Compound, Symmetry, Case, Theory, Remark, top zone-centre optical mode [cm^-1], expt.
Ti2Bi5S12, C2/m, -, r2SCAN meta-GGA, without LO-TO splitting, 361, -
Ti6Al2O, P-3m1, at the lattice parameters of Ti6In2O, r2SCAN meta-GGA, without LO-TO splitting, 429, -
SNF, P-421c, -, PET-MAD-S 1.6+D3(BJ) (machine-learned potential), without LO-TO splitting, 1146, -
AgCd2InS4, I-42m, at 3 GPa, r2SCAN meta-GGA, without LO-TO splitting, 330, -
ordered Hf0.5Zr1.5Cu, P4mm, -, HSE06 hybrid DFT, without LO-TO splitting, 205, -
Y2NBi, P4/nmm, +1% biaxial strain in the (110) plane, DFT (PBEsol), without LO-TO splitting, 496, -
ZnCd3STe3, R3m, -, PET-OMat-S (machine-learned potential), without LO-TO splitting, 254, -
CsRbPb2F6, Pm, -, DFT (PBEsol), without LO-TO splitting, 432, -
BeCuAgGeS4, I-4, -, HSE06 hybrid DFT, without LO-TO splitting, 548, -
CaZn3Se3Te, R3m, -, r2SCAN meta-GGA, without LO-TO splitting, 261, -
LaZrZn2Sb2, P-3m1, -, SevenNet-0 (machine-learned potential), without LO-TO splitting, 184, -
Cs2AgPBr6, Fm-3m, -, DFT (PBEsol), without LO-TO splitting, 220, -
CaPtN, P42/mmc, -, optB88-vdW, without LO-TO splitting, 869, -
SrLu2S2H4, I4/mmm, -, DFT (PBEsol), without LO-TO splitting, 1099, -
Lu2C3N6, C2/m, -, DFT (PBEsol), without LO-TO splitting, 2089, Lu2C3N6 (R-3c): highest zone-centre phonon = 2080 cm⁻¹ (infrared)
NaCuS, P4/nmm, -, PET-OMAD-S (machine-learned potential), without LO-TO splitting, 266, -